DFT results

C3H8ClNO4 [P21/c], under an applied pressure of 3 GPa by HSE06+D3 => theoretical minimum direct energy gap 8.455 eV
Ge6Si5Sn [C222] by GFN1-xTB (tight binding) => theoretical minimum direct energy gap 0.447 eV
pyrochlore La2O7Zr2, (001) biaxial strain, ε_∥ = +2%, ε_⊥ = 0 by HSE06 => theoretical minimum direct energy gap 5.585 eV, strain energy per atom 13.67 meV per atom, average in-plane stress (σ_xx + σ_yy)/2 (tensile > 0) 7.367 GPa
Ag3PS4 [I-42m], -3% equibiaxial strain in (001) by PBEsol => theoretical minimum direct energy gap 1.218 eV; vs measured: unstrained Ag3PS4 (Pmn21): band gap 2.43 eV (powder, diffuse reflectance)
CSi5 [R32], (0001) biaxial strain, ε_∥ = +1%, ε_⊥ = 0 by PBEsol0 => theoretical minimum direct energy gap 2.348 eV
HgMg4SeTe4 [Cm], under an applied pressure of 4.5 GPa by HSE06 => theoretical minimum direct energy gap 2.417 eV
Ge4SSe3 [Pm], +2% uniaxial strain along [010] by PBE0 => theoretical minimum direct energy gap 2.383 eV
zinc phosphide (ZnP2) [Pna21], under an applied pressure of 20 GPa by M05-2X => theoretical minimum direct energy gap 4.495 eV; vs measured: ZnP2 (P43212) at ambient pressure: smallest direct gap 2.46 eV (at an unstated temperature)